First-principles data

RbAuO$_2$ (space group P2$_1$/m, no. 11) / DFT-r2SCAN / volume 21.6 Å3/atom; vs observed: RbAuO2 (Cmcm): volume = 20.89 Å³/atom (diffraction)
V$_2$TaMoS$_8$ (space group P$\bar{6}$m2, no. 187), substitutional antimony on the sulfur site (site 4 of 4), substituted fraction x = 1/24 / DFT (LDA) (remark: doubtful: it includes the strain energy of another functional's geometry) / substitution energy 2.08 eV
Ti$_3$Cu (space group P4/mmm, no. 123) / DFT-PBEsol (remark: doubtful: the average over energy may be far from the value at the Fermi level itself, and can even change the other way) / electronic DOS in a window of about ±0.4 eV centered on the Fermi energy 1.002 states/eV per atom
Ba$_8$Ca (space group I4/mmm, no. 139) / r2SCAN+SOC / theoretical bandgap 0.00 eV
wurtz-kesterite Li$_2$ZnSnSe$_4$, substitutional sodium on the lithium site (site 1 of 2), substituted fraction x = 1/8 / r2SCAN+rVV10 (remark: doubtful: it includes the strain energy of another functional's geometry) / substitution energy 0.37 eV
karrooite (MgTi$_2$O$_5$), substitutional tungsten on the magnesium site, substituted fraction x = 1/6 / DFT-r2SCAN (remark: doubtful) / substitution energy 5.00 eV
ZrTiAu6 (space group C2/m), neutral Au vacancy (next to 8 Au, 3 Ti and 1 Zr), 32-atom cell / DFT-r2SCAN / electronic DOS in a window of about ±0.4 eV centered on the Fermi energy 0.621 states/eV per atom
Fe$_2$Pd$_6$Cu (100) (space group Fmmm, no. 69), 7.8 Å thin film / DFT-PBEsol / work function 4.94 eV
TaIr2Cu (space group I4/mmm), (100) surface, 4.0 Å film / DFT-r2SCAN / average distance from each atom to its closest neighbor 2.609 Å / geometric slab thickness excluding atomic radii 2.230 Å / closest atom–atom distance 2.588 Å
Ti$_3$Mo$_4$RuN$_8$ (space group Cm, no. 8), neutral nitrogen vacancy (site 6 of 8), 32-atom simulation cell, with respect to the elemental phases / DFT-r2SCAN / E$_f$ 1.00 eV
BaBrI (space group P$\bar{6}$2m, no. 189) / DFT-PBEsol / bulk modulus B$_0$ 30 GPa
Ta3TiP4 (space group C2) / PET-OMat-S (machine-learned potential) / transverse elastic wave velocity in the polycrystal 3.335 km s⁻¹ / Debye temperature derived from elastic moduli 440.3 K
YAlO3 (space group Pmc21), (010) surface, 11.3 Å film / HSEsol / theoretical bandgap 5.16 eV
Ga2SeS (space group R3m), sheet, 4 layers / DFT (LDA) / cleavage energy E$_{cl}$ 0.15 J m-2
Sr2Pd4CuSn3 (space group P-4m2), In substituting for Pd (site 1 of 3), 1 in 16 / DFT-r2SCAN / a 4.552 Å / unit cell dimension c 10.84 Å / avg. dopant–NN distance (4 neighbors) 2.844 Å / ΔV$_{atom}$/V$_{atom}$ 1.191 %
HfPt$_4$S$_2$Se$_8$ (space group P$\bar{3}$m1, no. 164), neutral selenium vacancy (site 4 of 4), calculated in a cell of 45 atoms / PBE0 / theoretical width of the largest electronic gap close to E$_F$ 0.672 eV / theoretical HOMO-LUMO energy gap ΔE$_{HL}$ 0.672 eV